First-principles data

compound & space group & method & computed E$_g$ [eV] & observed \\
\hline
Ga5P2As3 & Imm2 & hybrid DFT (HSE06) & 1.93 & GaAs0.6P0.4 (alloy, F-43m): band gap 1.91 eV (300 K) \\